DFT results

| crystal | space group | case | method | remark | result | observed |
|---|---|---|---|---|---|---|
| PtNi<sub>5</sub> | P2/m | - | optB86b-vdW | - | magnetic moment per atom 0.56 μ_B/atom | - |
| 3R-InSe | - | +4.5% shear strain between [1-100] and [0001] | HSE06+D3 | - | calculated lowest direct band-gap energy E<sub>dir</sub> 1.192 eV; E(ε) − E(0) 1.228 meV/atom; stress in shear 0.311 GPa | unstrained InSe (rhombohedral, R3m): smallest direct gap 1.35 eV |
| WMnNiAl | F-43m | - | DFT (PBEsol) | without LO-TO splitting | ω<sub>max</sub>(Γ) 330 cm⁻¹ | - |
| LaLi<sub>2</sub>InO<sub>4</sub> | P-3m1 | - | rev-vdW-DF2 | - | formation enthalpy -2.27 eV per atom | - |
| YMn2GeSi | I4mm, No. 107 | - | SevenNet-0 (machine-learned potential) | - | atomic volume 16.3 Å3/atom | - |
| CsRb<sub>5</sub>Cl<sub>2</sub>Br<sub>4</sub> | C2/m | - | vdW-DF2 | - | calculated E<sub>g</sub> 3.85 eV | - |
| Ni<sub>3</sub>Sn | P6<sub>3</sub>/mmc | +1.2% uniaxial strain along [1-100] | HSEsol+SOC | - | calculated E<sub>g</sub> 0.00 eV | unstrained Ni3Sn (P63/mmc): band gap 0 eV (metallic, no gap) |
| Pb<sub>3</sub>Sn<sub>2</sub>SeTe<sub>4</sub> | I4mm | - | MS-B86bl | - | electron effective mass 0.71 m0 | - |
| InGa<sub>4</sub>As<sub>4</sub>Bi | Imm2 | - | r2SCAN meta-GGA | - | atomic volume 25.6 Å3/atom | - |
| Ta2Al3Co3 | C222 | - | DFT-LDA | - | D(E) averaged from about 0.4 eV below to about 0.4 eV above E<sub>F</sub> 1.014 states/eV per atom; highest spin moment of any atom 0.000 μB | - |
| Ti3O | R-3c | - | HSE06 hybrid DFT | - | formation enthalpy -1.47 eV per atom | - |
| Nb<sub>2</sub>P<sub>3</sub> | P-6m2 | - | MACE-MPA-0 (machine-learned potential) | - | formation enthalpy -0.77 eV per atom | - |